First-principles data

Crystal & Space group & System & Method & Remark & Highest phonon wavenumber at q = 0 (without LO–TO splitting) [cm⁻¹] & measured \\
\hline
WS2 & - & two-dimensional crystal, +1% in-plane biaxial strain & DFT (PBE) & without LO-TO splitting & 421 & - \\
trigonal CoNi2Sn6 & P-3m1 & - & SevenNet-0 (machine-learned potential) & without LO-TO splitting & 152 & - \\
Mg4Se3S & Pm-3m & - & DFT (PBE) & without LO-TO splitting & 228 & - \\
L12 PdCu3 & Pm-3m & +2% biaxial strain in the (111) plane, other dimensions held & DFT (PBEsol) & without LO-TO splitting & 233 & - \\
trigonal CuAsPCl & P3m1 & using the CuSbPCl cell parameters & DFT (LDA) & without LO-TO splitting & 330 & - \\
monoclinic RuCo2NiSi8 & C2/m & - & GFN1-xTB (tight binding) & without LO-TO splitting & 379 & - \\
rhombohedral ordered Mg0.5Cd0.5S & R-3m & (0001) in-plane biaxial strain of +0.75% & DFT (PBE) & without LO-TO splitting & 270 & - \\
In2GaP3 & Imm2 & +2.25% shear strain between [010] and [001] & DFT (r2SCAN) & without LO-TO splitting & 366 & - \\
trigonal MgZnPI & P3m1 & at 8 gigapascals & DFT (PBEsol) & without LO-TO splitting & 460 & - \\
trigonal Co3Ni2Pd & P-3m1 & - & SevenNet-l3i5 (machine-learned potential) & without LO-TO splitting & 362 & - \\
rhombohedral BaTiO3 & - & (0001) in-plane biaxial strain of -1.2% & PET-OMat-S+D3(BJ) (machine-learned potential) & without LO-TO splitting & 535 & unstrained BaTiO3 (R3m): highest zone-centre phonon = 522 cm⁻¹ (single crystal, Raman scattering) \\
cubic LaPd3Se4 & Pm-3n & - & DFT (PBE) & without LO-TO splitting & 224 & - \\
rhombohedral Ni3Cu3Sn2 & R-3m & - & DFT (PBE) & without LO-TO splitting & 218 & - \\
Na2OsSe4 & P-62m & - & SevenNet-l3i5 (machine-learned potential) & without LO-TO splitting & 232 & - \\
trigonal ordered AlTe0.25Se0.25S0.5 & P3m1 & (0001) in-plane biaxial strain of +0.5% & SevenNet-l3i5+D3(BJ) (machine-learned potential) & without LO-TO splitting & 518 & - \\
Na2O & Pn-3m & on the lattice of Ag2O & DFT (r2SCAN) & without LO-TO splitting & 566 & - \\